First-principles data

| Compound | Symmetry | System | experiment | Method | Remark | Result |
|---|---|---|---|---|---|---|
| Mo2PtS6 | C2/m | at a pressure of 6 GPa | - | HSE06+D3(BJ) | - | density of states within about 0.2 eV of the Fermi level 0.208 states/eV per atom |
| LaIrPd | Imma | biaxially strained by +1.5% in the (001) plane | - | vdW-DF | - | density of states within about 0.2 eV of the Fermi level 0.619 states/eV per atom |
| ZrNiGa | P-62m | - | - | MN15-L | - | density of states within about 0.2 eV of the Fermi level 0.417 states/eV per atom |
| YGe3 | Cmcm | at a pressure of 8 GPa | - | HSE06 hybrid DFT | - | density of states within about 0.2 eV of the Fermi level 0.271 states/eV per atom |
| CaCoO2 | P4/mmm | at 4 GPa | - | OFR2 | doubtful | density of states within about 0.2 eV of the Fermi level 0.691 states/eV per atom; mean Fermi velocity 2.584 10⁵ m/s |
| Ba2CuAsBi | Cmc2_1 | - | - | r2SCAN meta-GGA | - | density of states within about 0.2 eV of the Fermi level 0.523 states/eV per atom |
| Ta2S5 | Cmmm | - | - | DFT-LDA | - | density of states within about 0.2 eV of the Fermi level 0.571 states/eV per atom |
| ordered Hf0.5Ti2.5C2 | P3m1 | at a pressure of 4 GPa | - | OFR2 | - | density of states within about 0.2 eV of the Fermi level 0.325 states/eV per atom |
| CrSi2 | P4/mmm | - | CrSi2 (P6222): shear modulus 153.3 GPa (single crystal), Young's modulus 354.6 GPa | r2SCAN meta-GGA | not the ground state | density of states within about 0.2 eV of the Fermi level 0.252 states/eV per atom; mean Fermi velocity 5.264 10⁵ m/s; spin polarisation near the Fermi level -65.25 %; shear modulus (Hill average) 112.3 GPa; Young's modulus (Hill average) 273.6 GPa; elastic constant C11 288.6 GPa |
| LaFeSi3 | I4mm | under uniaxial strain of -3% in the [110] direction | - | SCAN | - | density of states within about 0.2 eV of the Fermi level 0.431 states/eV per atom |
| NbCoSe2 | P-4m2 | biaxially strained by +3.6% in the (001) plane | - | rVV10+SOC | - | density of states within about 0.2 eV of the Fermi level 0.837 states/eV per atom; largest spin moment on one atom 0.872 μB; largest orbital moment on one atom, in size 0.037 μB |
| TiCu3 | Pm-3m | - | - | HSE03 | doubtful: the run may have ended in a false, metastable or unconverged electronic or spin state | density of states within about 0.2 eV of the Fermi level 0.869 states/eV per atom; spin polarisation near the Fermi level 51.04 % |
| Mo2Ni2Ge3Si | Pm | - | - | r2SCAN meta-GGA | - | density of states within about 0.2 eV of the Fermi level 0.573 states/eV per atom |
| TiPtAl2 | P2_1/m | - | - | r²SCAN+rVV10 | - | density of states within about 0.2 eV of the Fermi level 0.478 states/eV per atom |
| RhCo3Ag2 | Amm2 | - | - | r2SCAN meta-GGA | - | density of states within about 0.2 eV of the Fermi level 0.621 states/eV per atom; spin polarisation near the Fermi level -48.78 %; largest spin moment on one atom 2.131 μB |
| SrCu | I4/mmm | - | - | MS-B86bl | - | density of states within about 0.2 eV of the Fermi level 0.486 states/eV per atom; energy relative to the P63/mmc structure 97.04 meV/atom |
| Mo3NbCN3 | Amm2 | lattice fixed to that of Zr3NbCN3 | - | LAK | - | density of states within about 0.2 eV of the Fermi level 0.720 states/eV per atom |
| CrPt6Pb | P4/mmm | - | - | DFT (PBEsol) | - | density of states within about 0.2 eV of the Fermi level 1.110 states/eV per atom; spin polarisation near the Fermi level 56.03 %; largest spin moment on one atom 2.658 μB; orbital moment of the most magnetic element 0.202 μB |
| La3Pt2N3P2 | I4/mmm | on the lattice of La3Ni2N3P2 | - | HSE06 hybrid DFT | - | density of states within about 0.2 eV of the Fermi level 0.220 states/eV per atom |
| Cu2Te | Cmcm | biaxially strained by -1% in the (010) plane | - | rVV10 | - | density of states within about 0.2 eV of the Fermi level 0.470 states/eV per atom; energy relative to the unstrained cell 0.343 meV/atom; mean in-plane stress, positive in tension -0.237 GPa |
| MgCd2SnO4 | Imm2 | at 5 GPa | - | BEEF-vdW | - | density of states within about 0.2 eV of the Fermi level 0.063 states/eV per atom |
| Mo4Ru5Al | P4/mmm | - | - | OFR2 | - | density of states within about 0.2 eV of the Fermi level 0.969 states/eV per atom |
| alpha-Ti | P63/mmc | - | - | r2SCAN meta-GGA | doubtful: the average over energy may be far from the value at the Fermi level itself, and can even change the other way | density of states within about 0.2 eV of the Fermi level 0.938 states/eV per atom |
| Cu2CoAl3 | P4/mmm | - | - | r2SCAN meta-GGA | - | density of states within about 0.2 eV of the Fermi level 0.157 states/eV per atom; spin polarisation near the Fermi level 27.86 %; largest spin moment on one atom 0.880 μB |
| YCu2AlGa | I4mm | at a pressure of 10 GPa | - | DFT (PBEsol) | - | density of states within about 0.2 eV of the Fermi level 0.499 states/eV per atom |
| NbF4 | I4/mmm | - | - | rVV10 | - | density of states within about 0.2 eV of the Fermi level 0.661 states/eV per atom; shear modulus (Hill average) 35.93 GPa; Young's modulus (Hill average) 86.59 GPa; elastic constant C11 280.0 GPa; elastic constant C12 13.90 GPa; elastic constant C13 -1.63 GPa |
| Zr5In2Sn | I4/mmm | lattice fixed to that of Ti5In2Sn | - | OFR2 | - | density of states within about 0.2 eV of the Fermi level 0.741 states/eV per atom |
| CoTi2Te4 | C2/m | - | - | optB88-vdW | - | density of states within about 0.2 eV of the Fermi level 0.731 states/eV per atom |
| Sn5C4O | Immm | biaxially strained by -1.5% in the (001) plane | - | r2SCAN meta-GGA | - | density of states within about 0.2 eV of the Fermi level 0.129 states/eV per atom; energy relative to the unstrained cell 6.368 meV/atom; mean in-plane stress, positive in tension -5.067 GPa |
| ordered Zr0.5Ti0.5Te2 | P2/m | under uniaxial strain of -2% in the [001] direction | - | r²SCAN+D3(BJ) | doubtful | density of states within about 0.2 eV of the Fermi level 0.300 states/eV per atom |
| NbPt6Sn | P4/mmm | - | - | AM05 | - | density of states within about 0.2 eV of the Fermi level 0.652 states/eV per atom |
| Cu2HgSnSTe3 | Cm | - | - | DFT-LDA | - | density of states within about 0.2 eV of the Fermi level 0.073 states/eV per atom |